When ordered Cs1.5Rb0.5Te [No. 115] (biaxially strained by +1.5% in the (001) plane, cell otherwise fixed) is calculated with HSE, the calculated smallest direct gap is 2.526 eV, the energy relative to the unstrained cell is 1.991 meV/atom and the mean in-plane stress, positive in tension is 0.357 GPa.
We ran WC on ordered CdTe0.25S0.75 [No. 215] (remark: doubtful: it includes the strain energy of another functional's geometry) and found that its energy of mixing from CdTe and CdS in the F-43m structure is 30.94 meV/atom.
We ran PET-MAD-S 1.6+D3(BJ) (machine-learned potential) on MgBe2F6 [No. 162] and found that its energy of formation is -3.5 eV per atom.
When V2SbS [No. 160] is calculated with MACE-MPA-0 (machine-learned potential), the volume is 17 Å³ per atom.
We ran PET-OMAD-S (machine-learned potential) on GaAl5P3As3 [No. 156] and found that its lowest optical phonon at the zone centre (negative if imaginary) is 42.46 cm⁻¹, its mean lattice thermal conductivity at 300 K is 29.70 W/(m K), its lattice thermal conductivity across the c axis at 300 K is 34.23 W/(m K), its lattice thermal conductivity along the c axis at 300 K is 20.63 W/(m K) and its mean lattice thermal conductivity at 300 K with a single isotope of each element is 29.89 W/(m K).
When beta-Y2Si2O7 [No. 12] is calculated with GGA-PBEsol (remark: doubtful), the mean linear thermal expansion coefficient at 300 K is 1.078 10⁻⁶/K. In the lab, it shows a linear thermal expansion coefficient of 3.88 10⁻⁶/K (β, ceramic, 298 to 1373 K).
We ran r²SCAN on Sc2InAl2N5 [R-3m] and found that its energy of formation is -1.4 eV per atom.
When zincblende HgTe is calculated with r²SCAN (remark: without LO-TO splitting), the top optical phonon is 100 cm⁻¹. In experiments on HgTe (zinc blende, F-43m), the highest zone-centre phonon is 116 cm⁻¹ (film, 1.5 K, resonant Raman scattering).
When ordered Hg0.75Zn0.25Te [No. 38] is calculated with rSCAN, the calculated band gap is 0.0 eV.
When MnTe [No. 36] (-2.4% equibiaxial strain in (100)) is calculated with AM05+U, the net moment is 0.0 μB per atom.
We ran rev-vdW-DF2 on MgAu3B [No. 38] (lattice parameters set to MgRh3B values) and found that its density of states within about 0.2 eV of the Fermi level is 0.461 states/eV per atom.
We ran vdW-DF2 on rocksalt PbSe [No. 225] (+2.4% equibiaxial strain in (110)) and found that its volume is 34 Å³ per atom. In the lab, unstrained PbSe (Fm-3m) shows a volume of 28.45 Å³/atom (120 K, diffraction).